Q: What does hybrid DFT (HSE06) give for CaAs2O6 in P63/mcm?
A: The calculated band gap is 5.7 eV.

Task: estimate the DFT (r2SCAN) result for Co$_5$Mn$_3$TaHfSb$_5$ in Imm2.
Answer: calculated band gap 0.0 eV

Q: What does DFT (r2SCAN) give for Mo$_2$Ti$_2$CN$_3$ in P6$_3$/mmc?
A: The calculated band gap is 0.0 eV.

Task: estimate the DFT (r2SCAN) result for HfGeO$_4$ (hafnium germanate) in I4$_1$/amd.
Answer: calculated band gap 5.0 eV

Q: What does DFT (r2SCAN) give for ScSr$_2$LiB$_4$O$_{10}$ in P2$_1$/c?
A: The calculated band gap is 5.4 eV.

Q: What does G0W0 with spin-orbit coupling give for RbSbSiO$_5$ in Pna2$_1$?
A: The calculated band gap is 6.2 eV.

Q: What does hybrid DFT (HSE06) give for SrB$_2$O$_3$F$_2$ in P31m?
A: The calculated band gap is 9.2 eV.

Q: What does hybrid DFT (HSE06) give for InBiTl$_2$Se$_4$ in R-3m?
A: The calculated band gap is 0.7 eV.

Task: estimate the DFT (r2SCAN) result for HfSnS3 in R-3.
Answer: calculated band gap 0.9 eV

Q: What does DFT (r2SCAN) give for WON in P2$_1$/c?
A: The calculated band gap is 0.3 eV.

Task: estimate the DD-r2SCANH with spin-orbit coupling result for BiBaCs in Pnma.
Answer: calculated band gap 1.4 eV

Q: What does DD-r2SCANH with spin-orbit coupling give for BiNa$_3$Se$_3$ in R3c?
A: The calculated band gap is 2.5 eV.

Task: estimate the hybrid DFT (HSE06) result for Be$_2$SiC$_2$ in P-4m2.
Answer: calculated band gap 1.5 eV

Q: What does hybrid DFT (HSE06) give for perovskite GaHoO$_3$ (remark: 4f levels left out)?
A: The calculated band gap is 5.8 eV.

Q: What does DD-r2SCANH with spin-orbit coupling give for ZnSc2O4 in Fd-3m?
A: The calculated band gap is 6.0 eV.

Experimentally, CuS2 (Pa-3) has a band gap of 0 eV (a metal, no gap).
Task: estimate the rev-vdW-DF2 result for CuS$_2$ (copper disulfide) in R3m.
Answer: calculated band gap 0.0 eV

Q: What does r2SCAN+rVV10 give for Hf$_3$O$_2$S$_4$ in C2/m?
A: The calculated band gap is 2.0 eV.

Q: What does DFT (r2SCAN) give for Ru$_2$BaO$_4$ in Pmmn?
A: The calculated band gap is 0.5 eV.

Q: What does hybrid DFT (HSE06) give for Ca3Si2C2 in Cmmm?
A: The calculated band gap is 0.0 eV.

Task: estimate the DFT (r2SCAN) result for Li$_{18}$ZnNi$_3$Mn$_4$C$_8$O$_{24}$F$_{18}$ in P-1.
Answer: calculated band gap 1.5 eV

Experiment gives ScAgO2 (R-3m) an optical gap of 3.8 eV (powder, diffuse reflectance).
Q: What does hybrid DFT (HSE06) give for 3R-ScAgO$_2$?
A: The calculated band gap is 3.5 eV.

Task: estimate the DFT (r2SCAN) result for HgAgPd$_2$ in P4/mmm.
Answer: calculated band gap 0.0 eV

Task: estimate the hybrid DFT (HSE06) result for P2S3 in P21/c.
Answer: calculated band gap 3.1 eV

Q: What does r2SCAN+rVV10 give for Rb3AsTe3 in C2/c?
A: The calculated band gap is 0.9 eV.

Experiment gives WSi2 (hexagonal, P6222) a band gap of 0.4 eV (film, resistivity vs temperature).
Q: What does HSE06+D3 give for WSi2 in P63/mmc?
A: The calculated band gap is 0.0 eV.

Q: What does hybrid DFT (HSE06) give for Al$_2$GaP$_3$ in Amm2?
A: The calculated band gap is 2.2 eV.

Q: What does hybrid DFT (HSE06) give for AlGaLa$_2$O$_6$ in R-3?
A: The calculated band gap is 5.8 eV.

Q: What does hybrid DFT (HSE06) give for AlScTeO$_6$ in P321?
A: The calculated band gap is 5.3 eV.

Task: estimate the hybrid DFT (HSE06) result for PdHfGe in F-43m.
Answer: calculated band gap 0.8 eV

Q: What does r2SCAN+rVV10 give for SnSbTe in P4/nmm?
A: The calculated band gap is 0.0 eV.

As measured, SiC (P63mc) has a band gap of 2.86 eV (8H, indirect, exciton gap).
Task: estimate the DFT (r2SCAN) result for 8H-silicon carbide.
Answer: calculated band gap 2.6 eV

Task: estimate the hybrid DFT (HSE06) result for Tl$_2$Se (thallium(I) selenide) in R-3m.
Answer: calculated band gap 0.0 eV